* monoclinic CdTe3 (space group Cc, no. 9): r2SCAN+rVV10 net magnetic moment μ 0.00 μB per atom
* orthorhombic NdTiTaO6 (space group Pna21, no. 33): r2SCANh (remark: 4f moments left out) net magnetic moment μ 0.00 μB per atom
* monoclinic Cu3GeTa2NbO11 (space group C2/c, no. 15): r2SCAN+U V/N 11.3 Å³ per atom
* tetragonal Cd2GeSiP4 (space group I-4, no. 82): HSE06+D3 computed smallest valence-to-conduction band separation at the same k-point 2.00 eV, computed band gap including spin-orbit coupling 1.99 eV, crystallographic density D_x 4.43 g/cm^3, formation energy with respect to competing phases 0 meV atom⁻¹
* orthorhombic As2S3 (space group Pnma, no. 62): HSE06 computed energy band gap 1.80 eV; vs lab value: As2S3 (monoclinic alpha (orpiment), P21/c): band gap = 2.7 eV (optical absorption)
* Cs2PtTe2 (space group Immm), (100) surface: r2SCAN+rVV10 specific surface energy 0.45 J/m^2
* Tm3Au3Sb4 (space group I-43d): r2SCAN (remark: 4f moments left out) net magnetic moment μ 0.00 μB per atom
* rhombohedral Cs8Pb7CdO12 (space group R3, no. 146): HSE06 ΔH_f -1.16 eV atom⁻¹